Simulation summary

DFT-PBE gives PtPdGe2 (space group Pmc21, No. 26) a formation energy of -0.5 eV/atom.
In the lab, NbZn3 (Pm-3m) shows a volume of 15.22 Å³/atom (diffraction). MACE-MPA-0 (machine-learned potential) gives L12 NbZn3 (space group Pm-3m) a V/N of 15 Å³ per atom.
DFT-PBE gives Ca2ScNbO6 (space group P4/mmm, No. 123) a formation energy of -3.0 eV/atom.
DFT-PBEsol predicts that Sr2MgReO6 (space group Fm-3m, No. 225) has a net magnetization of 0.1 μB per atom.
PET-OMAD-S (machine-learned potential) gives AgCuAl2 (space group P-3m1, No. 164) (remark: without LO-TO splitting) a maximum zone-center phonon frequency (no LO-TO splitting) of 274 cm-1.
PET-OMat-S (machine-learned potential) predicts that CdBeSeTe (space group Pmm2, No. 25) has a V/N of 26 Å³ per atom.
DFT-PBEsol gives Cs3Cl2Br (space group Immm, No. 71) (-2.4% [100] uniaxial strain) a static k value of 6.
WC gives CoPtCu2 (space group Pmmm) (on the lattice of CoPtNi2) a DOS near EF (about ±0.2 eV) of 1.082 states/eV per atom, an average Fermi velocity of 2.650 10⁵ m/s, a degree of spin polarisation around EF of -68.85 % and a maximum spin magnetic moment on a single atom of 1.698 μB.